First-principles data

crystal; space group; case; method; remark; result; measured
ordered Ge0.5Si4.5C2; Cm, #8; under biaxial strain of +1% in the (100) plane; optB88-vdW; -; average DOS within approximately ±0.4 eV of the Fermi level 0.072 states/eV per atom; -
Li2H6SeSO10; P1, #1; -; GGA-PBEsol; -; V/N 9.9 Å³/atom; -
WNbMo2; Fm-3m, #225; -; r²SCAN; -; "longitudinal wave velocity of the polycrystalline aggregate 5.857 km s⁻¹; transverse elastic wave velocity in the polycrystal 3.083 km s⁻¹; Debye temperature from elastic constants 405.8 K"; -
ordered Hf0.5Zr0.5; Cmmm, #65; P = 3 GPa; GGA-PBE; -; "distance from Hf to its farthest first-shell neighbor 3.174 Å; (V − V0)/V0 -2.941 %"; -
ordered In0.8Al0.2As; R3m, #160; strained +3% in shear between [0001] and [1-100]; PET-OMAD-S+D3(BJ) (machine-learned potential); -; "energy relative to the unstrained structure 1.671 meV/atom; τ 0.664 GPa"; -
niggliite (PtSn); -; -1% strain applied along the [11-20] axis; GGA-PBEsol; -; V/N 20.2 Å³/atom; unstrained PtSn (P63/mmc): volume = 19.81 Å³/atom (diffraction)
Ag3Cu2In; P-6m2, #187; under biaxial strain of +3% in the (0001) plane; DFT-LDA; -; calculated bandgap energy 0.00 eV; -
Na3HI2; P4/mmm, #123; -; r²SCAN+D3(BJ); -; mh* (harmonic average over directions) 1.392 m_0; -
HfTi3Si3Ge; Pm, #6; +2% strain applied along the [001] axis; GGA-PBE; -; V/N 16.0 Å³/atom; -
Ba2ZrTiO6; Fm-3m, #225; P = 5 GPa; GGA-PBEsol; -; calculated minimum direct band gap 2.298 eV; -
chalcopyrite cadmium germanium arsenide; -; under biaxial strain of -0.75% in the (001) plane; HSE; -; calculated minimum direct band gap 0.329 eV; unstrained CdGeAs2 (chalcopyrite, I-42d): band gap = 0.55 eV
aluminum arsenide; -; -; RPBE; -; mh* (harmonic average over directions) 0.242 m_0; -
gold(I) iodide; P4_2/ncm, #138; -; DFT-LDA; -; "orientationally averaged electronic relative permittivity εr,∞ 8.018; directionally averaged long-wavelength refractive index 2.832"; -
Sb4P3Cl3; Cm, #8; -; GGA-PBE; -; formation energy -0.18 eV per atom; -
quicklime; -; -; PET-OMAD-S (machine-learned potential); -; "VRH shear modulus G 76.16 GPa; aggregate Young's modulus Y (VRH) 185.6 GPa; elastic constant C11 217.8 GPa; elastic constant C12 55.89 GPa; elastic constant C44 73.12 GPa"; shear modulus = 81.12 GPa (rock salt, single crystal, 298 K, Hill average from single-crystal constants, ultrasonic pulse), Young's modulus = 200 GPa (ceramic), C11 = 224 GPa (cubic), C12 = 60 GPa, C44 = 81 GPa (NaCl type, single crystal, 298 K, adiabatic)
AgInPCl; P3m1, #156; -; PET-OMAD-S+D3(BJ) (machine-learned potential); -; "VRH shear modulus G 16.71 GPa; aggregate Young's modulus Y (VRH) 45.41 GPa; elastic constant C11 81.91 GPa; elastic constant C12 43.04 GPa; elastic constant C13 37.97 GPa; elastic constant C33 80.45 GPa"; -
ordered Zr1.5Ti0.5N; Imma, #74; Ima2 ordering; DFT-LDA; -; "average DOS within approximately ±0.4 eV of the Fermi level 0.527 states/eV per atom; energy per atom referenced to the Amm2 atomic arrangement 6.907 meV/atom"; -
ordered Si0.5Ge0.5; P6_3/mmc, #194; -; optB88-vdW; -; "average DOS within approximately ±0.2 eV of the Fermi level 0.388 states/eV per atom; mean Fermi velocity ⟨vF⟩ 11.11 10⁵ m/s; VRH shear modulus G 23.78 GPa; aggregate Young's modulus Y (VRH) 63.04 GPa; relative total energy (Cm phase taken as zero) 429.6 meV/atom; isotropic Poisson ratio (VRH) 0.325"; -
CoPtTe2; P-3m1, #164; -; PET-OMat-S (machine-learned potential); without LO-TO splitting; highest phonon wavenumber at q = 0 (without LO–TO splitting) 187 cm⁻¹; -
MgTlGe; P6_3mc, #186; -; r²SCAN; doubtful: it includes the strain energy of another functional's geometry; formation energy 0.15 eV per atom; -
cubic perovskite PbSnO3; Pm-3m; -; r²SCAN; -; formation energy -1.55 eV per atom; -
ordered Ge0.75Si0.25; P-4m2, #115; -; PET-OMat-S (machine-learned potential); -; V/N 22.9 Å³/atom; -
AlB2N3; P-6m2, #187; -; PBE+D3(BJ); -; V/N 10.7 Å³/atom; -
W2HfSnS8; C2/m; -; GGA-PBE; -; calculated bandgap energy 0.00 eV; -
PdIrGe; P4/nmm; -; SCAN; -; average DOS within approximately ±0.2 eV of the Fermi level 0.578 states/eV per atom; -
Cd6S2SeTe3; Cm, #8; under biaxial strain of +1% in the (001) plane; Stillinger-Weber (force field); -; "energy relative to the unstrained structure 1.619 meV/atom; mean in-plane stress σ∥ (positive = tensile) 0.868 GPa"; -
Bi2RuFeO6; R3, #146; -3% strain applied along the [0001] axis; GGA-PBE; -; magnetization M 0.39 μB per atom; -
Cu3Bi3Sn2; P4mm, #99; in the Cu3In3Sn2 lattice; RPBE; -; calculated bandgap energy 0.00 eV; -
ordered Hf0.75Zr0.25O2; P1, #1; -; GGA-PBE; -; me* 1.41 m_0; -
L12 Ni3Ge; Pm-3m, #221; in the Ni3Mn lattice; DFT-LDA; -; "mean Fermi velocity ⟨vF⟩ 1.702 10⁵ m/s; largest atomic spin magnetic moment 0.000 Bohr magnetons"; -
TiTa3NbC5; R3m, #160; -3% [0001] uniaxial strain, lateral dimensions fixed; GGA-PBEsol; -; "mean nearest-neighbor separation 2.180 Å; smallest first-neighbour distance of niobium 2.199 Å; distance from Nb to its farthest first-shell neighbor 2.208 Å"; -
beta-lead(II) fluoride; -; under biaxial strain of -1.5% in the (111) plane; HSE06@PBE; -; calculated bandgap energy 5.65 eV; unstrained PbF2 (Fm-3m): band gap = 5.84 eV (298 K, reflectance)